{"compound": "rock-salt calcium telluride", "system": "external pressure of 1 GPa", "measured": "CaTe (B1, Fm-3m) at ambient pressure: density = 4.33 g/cm³; CaTe (NaCl type, Fm-3m) at ambient pressure: a = 6.35 Å (298 K)", "method": "PBEsol", "lattice constant a [Å]": 6.243, "density [g/cm³]": 4.578, "mean distance to the nearest neighbour [Å]": 3.121, "shortest distance from Ca to its first shell of neighbours [Å]": 3.121, "longest distance from Ca to its first shell of neighbours [Å]": 3.121, "change in volume [%]": -2.317}
{"compound": "ordered Mg0.5Zn0.5Se", "space_group": "P3m1", "system": "(0001)-plane biaxial strain: -0.5%", "method": "PBEsol", "mean electron mass [electron masses]": 0.13}
{"compound": "L12 Pd3Ti", "system": "uniaxial [001] strain of -0.8%", "method": "vdW-DF-cx", "remark": "doubtful", "density of states within about 0.2 eV of the Fermi level [states/eV per atom]": 0.348}
{"compound": "rock-salt LiCl", "space_group": "Fm-3m", "measured": "longitudinal speed of sound = 5.256 km/s (rock salt, 295 K, Hill average of single-crystal constants, ultrasonic pulse), transverse speed of sound = 3.046 km/s (rock salt, 295 K, Hill average of measured single-crystal constants, ultrasonic pulse), Debye temperature = 422 K (calorimetric, low-temperature limit)", "method": "PBE", "longitudinal speed of sound in a polycrystal [km/s]": 5.351, "transverse speed of sound in a polycrystal [km/s]": 3.145, "elastic Debye temperature [K]": 403.1}
{"compound": "vanadium niobium nitride (VNb2N3)", "space_group": "P-6m2", "system": "cell parameters taken from TaNb2N3", "method": "PBEsol", "mean distance to the nearest neighbour [Å]": 2.201, "mean distance from the V site to its 6 nearest neighbours [Å]": 2.153}
{"compound": "alpha-magnesium antimonide", "measured": "bulk modulus = 36.4 GPa (resonant ultrasound spectroscopy)", "method": "LDA", "bulk modulus [GPa]": 48}
{"compound": "strontium disilicide (SrSi2)", "space_group": "P6/mmm", "measured": "SrSi2 (P4132): band gap = 0.04 eV (infrared optical conductivity)", "method": "r2SCAN+D3(BJ)-ATM", "calculated band gap [eV]": 0.00}
{"compound": "intermetallic CuWMoAl", "space_group": "F-43m", "method": "PBEsol", "remark": "without LO-TO splitting", "top optical phonon [cm⁻¹]": 297}